## L12 TiCo3 (space group Pm-3m), -2.4% biaxial strain in the (110) plane
DFT (PBEsol) results
remark: doubtful: the cells may be in different spin or electronic states, so their differences needn't come from the stated change
volume: 10.7 Å³/atom
experiment: unstrained TiCo3 (Pm-3m): volume 11.80 Å³/atom (diffraction)

## LiO₈ (space group No. 22)
MS0 results
volume: 10.2 Å³/atom

## ordered ZnSe₀.₅Te₀.₅ (space group No. 156), under an applied pressure of 0.5 GPa
Stillinger-Weber (force field) results
volume: 25.4 Å³/atom

## In4AlAs4Sb (space group R3m)
PET-MAD-S 1.6 (machine-learned potential) results
volume: 28.6 Å³/atom

## AlLaSn (space group P63/mmc)
DFT (PBEsol) results
volume: 25.8 Å³/atom

## PdTe₂ (space group No. 164)
DFT (PBEsol) results
volume: 23.9 Å³/atom
experiment: volume 23.90 Å³/atom (113 K, diffraction)

## Al₈Ge (space group No. 139)
DFT (PBEsol) results
volume: 16.4 Å³/atom

## Pt2CuAl (space group I4/mmm)
DFT-LDA results
volume: 13.3 Å³/atom